DFT results

rev-vdW-DF2 run on Pb3SnO4 (space group Pmm2, orthorhombic), 2D form, 1 ML finished: calculated direct band gap = 2.333 eV
HSE06@PBE run on tetragonal TlInSe2 (space group I4/mcm), (101) surface, 7.8 Å film finished: calculated direct band gap = 2.191 eV [lab value: bulk TlInSe2 (TlSe type, I4/mcm): smallest direct gap = 1.36 eV (single crystal, forbidden direct transition fit, optical absorption)]
DFT-LDA run on In2TeSe (space group R3m), sheet, 1 layer finished: calculated direct band gap = 1.002 eV
SCAN run on antifluorite Li2Se (space group Fm-3m), (111) surface, 13.7 Å film finished: calculated direct band gap = 3.773 eV
revTPSS run on BiAlO3 (space group C2/m), (100) surface, 11.8 Å film finished: calculated direct band gap = 2.644 eV
DFT (PBEsol) run on ordered GaP0.5As0.5 (space group P-4m2, tetragonal), (100)-oriented surface, 13.7 Å thick layer finished: calculated direct band gap = 1.047 eV [lab value: GaP0.5As0.5 (alloy, F-43m): smallest direct gap = 2.04 eV (polycrystal, 1e+17 carriers per cm³, 300 K, electroreflectance)]
r2SCAN meta-GGA run on Ga2AlAs3 (space group P3m1, trigonal), (11-20)-oriented surface, 8.0 Å thick layer finished: calculated direct band gap = 1.778 eV
rev-vdW-DF2 run on BN (space group P-6m2), sheet, 2 layers finished: calculated direct band gap = 4.546 eV [lab value: BN (hexagonal (layered), P63/mmc): smallest direct gap = 6.42 eV (film, 300 K, photocurrent excitation spectroscopy)]
DFT (PBE) run on ordered Ga0.5Al1.5O3 (space group R-3, rhombohedral), (11-20)-oriented surface, 4.8 Å thick layer finished: calculated direct band gap = 3.001 eV [lab value: Ga0.5Al1.5O3 (alloy, R-3c): band gap = 7.88 eV (film, XPS energy-loss onset)]
PBE+D3(BJ) run on ordered CdS0.5Se0.5 (space group R3m, rhombohedral), (11-20)-oriented surface, 6.3 Å thick layer finished: calculated direct band gap = 1.710 eV
HSE06@PBE run on ordered SnS0.5Te0.5 (space group Cm, monoclinic), (010)-oriented surface, 6.4 Å thick layer (remark: doubtful: the step to a band edge, which was taken from another method's bands, may not hold here) finished: calculated direct band gap = 0.606 eV
DFT (PBE) run on zinc blende aluminum antimonide, (110)-oriented surface, 8.7 Å thick layer finished: calculated direct band gap = 1.232 eV [lab value: bulk AlSb (F-43m): smallest direct gap = 2.39 eV (extrapolated to 0 K)]
HSE06 hybrid DFT run on Mo2S3Te (space group P21/m), sheet, 1 layer finished: calculated direct band gap = 2.078 eV
HSE06@PBE run on CdSb-type zinc monoarsenide, (001)-oriented surface, 11.5 Å thick layer finished: calculated direct band gap = 1.382 eV
DFT (PBEsol) run on BiPO4 (bismuth phosphate) (space group Cmcm, orthorhombic), (001)-oriented surface, 3.6 Å thick layer finished: calculated direct band gap = 3.135 eV
GLLB-SC run on wurtzite gallium arsenide (space group P63mc, hexagonal), (11-20)-oriented surface, 4.0 Å thick layer finished: calculated direct band gap = 3.003 eV [lab value: bulk GaAs (zincblende, F-43m): band gap = 1.42 eV (298 K)]
HSE06@PBE run on Ca4PAsI2 (space group C2/m, monoclinic) finished: calculated direct band gap = 2.512 eV
r2SCAN meta-GGA run on Sc2GeHfO7 (space group Cm, monoclinic), (010)-oriented surface, 13.2 Å thick layer finished: calculated direct band gap = 4.421 eV
GLLB-SC run on ordered WS0.5Se1.5 (space group P2/m, monoclinic), 2D form, layer count 2 finished: calculated direct band gap = 1.967 eV
DFT (PBE) run on ordered Sc0.5Ga0.5N (space group P3m1, trigonal), (11-20)-oriented surface, 10.2 Å thick layer finished: calculated direct band gap = 1.878 eV
PBE0@PBE run on Si2CN4 (space group Aea2), (100) surface, 5.5 Å film finished: calculated direct band gap = 5.790 eV
HSE06@PBE run on ordered In0.75Ga0.25Se (space group P21/m, monoclinic), 2D form, layer count 2 finished: calculated direct band gap = 1.779 eV
revTPSS run on ordered Cs0.5Rb0.5H (space group R-3m, rhombohedral) finished: calculated direct band gap = 2.962 eV
DFT-LDA run on ordered Sc0.75Al0.25N (space group C2/m, monoclinic), (010)-oriented surface, 6.2 Å thick layer finished: calculated direct band gap = 1.225 eV